First-principles data

Within GGA-PBE, MgZnW2O8 in P2 (at 8 GPa) is found to have a longest Zn bond length in the first coordination shell of 2.171 Å and a volume change of -5.058 %.
Sc₂YN₃ in P4/mmm (+1.5% (100) biaxial strain, out-of-plane dimension fixed) was studied in PET-MAD-S 1.6 (machine-learned potential), where its strain energy equals 7.212 meV/atom and its ⟨σ_∥⟩ (tension positive) equals 5.968 GPa.
ordered Zr₀.₅Ti₀.₅Si in Pmmm was studied in GGA-PBEsol, where its lowest optical phonon frequency at Γ (imaginary shown as negative) equals 64.09 cm-1.
Within vdW-DF-cx, ordered In₀.₂₅Ga₀.₇₅Te₀.₅Se₀.₅ in P3m1 is found to have a compression modulus of 26 GPa.
Within LDA, a 2D form of SnPbSe₂Te (remark: doubtful) is found to have a vacuum work function of 6.01 eV.
Ga₂Sc₂YN₅ in R3̄m was studied in WC, where its directionally averaged hole effective mass (harmonic mean) equals 0.651 mₑ.
Experiment gives CdCO3 (R-3c) a volume of 11.39 Å³/atom (diffraction). Within MACE-MPA-0 (machine-learned potential), otavite (cadmium carbonate) in R3̄c is found to have a volume of 12.0 A^3/atom.
B2 IrAl in Pm-3m was studied in PW91, where its VRH Poisson's ratio equals 0.323, its longitudinal wave velocity of the polycrystalline aggregate equals 5.194 km s⁻¹, its isotropic aggregate V_S equals 2.654 km s⁻¹ and its θ_D from elastic constants equals 369.3 K.
ZnSnO3 in R3c (+3% biaxial strain in the (0001) plane) was studied in PBE+D3(BJ) (remark: doubtful), where its directionally averaged hole effective mass (harmonic mean) equals 2.240 mₑ.
GeSi₂O₆ in C2 (-2% uniaxial deformation along [001]) was studied in PBE+D3(BJ), where its calculated E_gap equals 4.58 eV.
Within r²SCAN, Sn₂AuRh in P3̄m1 is found to have a density of states within about 0.2 eV of the Fermi energy of 0.415 states/eV per atom and a mean Fermi velocity ⟨v_F⟩ of 8.664 10⁵ m/s.
Within revTPSS, VPb₂LuO₆ in P4/mmm is found to have a density of states within about 0.2 eV of the Fermi energy of 0.148 states/eV per atom.
Within WC, Al₂CuRu in Cmme (-1.2% uniaxial deformation along [100]) is found to have a density of states within about 0.2 eV of the Fermi energy of 0.462 states/eV per atom.
Na4TiP2O9 in Cmme (+2% uniaxial strain along [001]) was studied in GGA-PBE, where its calculated minimum direct energy gap equals 2.833 eV.
Ti₃NbO₈ in C2/m was studied in GFN1-xTB (tight binding), where its volume equals 9.4 A^3/atom.
Within PET-OMat-S (machine-learned potential), InGaSbAs in R3m is found to have a volume of 30.0 A^3/atom.